Crystal, Space group, Case, Method, Result, measured
zinc selenide (ZnSe), -, -, DFT-PBEsol, static dielectric constant 10, static permittivity 9.2 (zincblende)
MnSn2, I4/mcm, -, rev-vdW-DF2, volume 20 Å³ per atom, "volume 19.94 Å³/atom (157 K, diffraction)"
Ti2Ga, "P6_3/mmc, no. 194", -, r2SCAN+rVV10, lattice constant a 4.506 Å; lattice constant c 5.447 Å, "a = 4.51, c = 5.5 Å (B8_2)"
SrZrO3, Pnma, -, optB88-vdW, calculated band gap 3.8 eV, -
Mg10Si3O14(OH)4, Pnn2, -, DFT-r2SCAN, formation energy -2.7 eV per atom, "Mg10Si3O14(OH)4 (superhydrous B, Pnnm): formation enthalpy -9328 kJ/mol (298 K, drop-solution calorimetry)"
rock-salt nickel(II) oxide, -, -, DFT-HSE06, calculated least direct gap 5.00 eV, "NiO (R-3m): band gap 4.0 eV (powder, O K-edge x-ray emission and absorption)"
tin thiohypodiphosphate (Sn2P2S6), "Pc, no. 7", -, SCAN, calculated least direct gap 2.41 eV, -
Cs2MgGe3Se8, P212121, -, r2SCAN+rVV10, cohesive energy 3.50 eV per atom, -
beta-cadmium tellurite, -, -, MS2, formation energy -1.2 eV per atom, CdTeO3 (phase not stated): formation enthalpy -645.6 kJ/mol (crystalline)
FePS3, C2/m, -, RPBE, calculated band gap 0.8 eV, -
CsHoZnTe3, "Cmcm, no. 63", -, DFT-PBEsol, volume 35 Å³ per atom, "volume 35.31 Å³/atom (153 K, diffraction)"
BaV2O5(SeO3), "Pnma, no. 62", based on the r2SCAN crystal structure, DFT-HSE06, calculated band gap 3.2 eV, "band gap 2.13 eV (powder, UV-vis diffuse reflectance)"
cubic Laves phase LaRh2, -, -, "BEEF-vdW, with its ensemble's spread", formation energy -0.7 eV per atom, -
palladium(II) selenide (PdSe), "P4_2/mbc, no. 135", -, BEEF-vdW, formation energy -0.3 eV per atom, -
chalcopyrite ZnGeAs2, I-42d, -, vdW-DF2, lattice constant a 5.931 Å; lattice constant c 11.739 Å, "a = 5.67, c = 11.14 Å (chalcopyrite)"
kieserite-type FeSO4·H2O, -, -, optB86b-vdW, volume 10 Å³ per atom, "volume 10.12 Å³/atom (193 K, diffraction)"